DFT results

Q: What does M11 give for PbSi<sub>5</sub>C<sub>6</sub> (space group No. 115)?
A: The theoretical smallest direct gap is 6.499 eV.

Task: estimate the HSE06 result for HgAlTeI (space group No. 156).
Answer: theoretical smallest direct gap 2.722 eV

Q: What does HSE06 give for CuGaCl<sub>4</sub> (space group No. 82) (+2% equibiaxial strain in (001))?
A: The theoretical smallest direct gap is 3.916 eV.

Task: estimate the rev-vdW-DF2 result for Au<sub>2</sub>HgSiS<sub>3</sub>Te (space group No. 8) (under biaxial strain of +2.25% in the (001) plane, other dimensions fixed) (remark: doubtful: the gap is so narrow that the bands may be crossed or inverted).
Answer: theoretical smallest direct gap 0.226 eV

Task: estimate the HSE06 result for Li3Sb (space group Fm-3m).
Answer: theoretical smallest direct gap 3.096 eV
In experiments on Li3Sb (Fm-3m), the smallest direct gap is 3.1 eV (film, optical).

Task: estimate the DSH result for ZrSiC<sub>2</sub> (space group No. 156).
Answer: theoretical smallest direct gap 1.440 eV

Task: estimate the HSE06 result for Ca<sub>2</sub>As<sub>2</sub>O<sub>7</sub> (space group No. 12) (keeping the Ca<sub>2</sub>Ta<sub>2</sub>O<sub>7</sub> lattice).
Answer: theoretical smallest direct gap 4.964 eV

Q: What does LDA give for CdZn<sub>2</sub>S<sub>2</sub>Se (space group No. 119) (external pressure of 3 GPa)?
A: The theoretical smallest direct gap is 1.185 eV.

Task: estimate the HSE06 result for pyrite-type PtN<sub>2</sub>.
Answer: theoretical smallest direct gap 2.693 eV

Task: estimate the HSE06 result for Li2MgZnAs2 (space group P-4m2).
Answer: theoretical smallest direct gap 1.811 eV, hole mass (harmonic mean over directions) 0.232 m_e, shear modulus (Hill average) 41.97 GPa, Young's modulus (Hill average) 100.1 GPa, elastic constant C11 112.0 GPa and elastic constant C12 22.47 GPa

Q: What does HSE06 give for AgAlSe<sub>2</sub> (space group No. 115)?
A: The theoretical smallest direct gap is 1.829 eV.
In experiments on AgAlSe2 (I-42d), the band gap is 2.55 eV.

Q: What does r2SCAN give for Cd<sub>6</sub>SeTe<sub>5</sub> (space group No. 25)?
A: The theoretical smallest direct gap is 1.013 eV.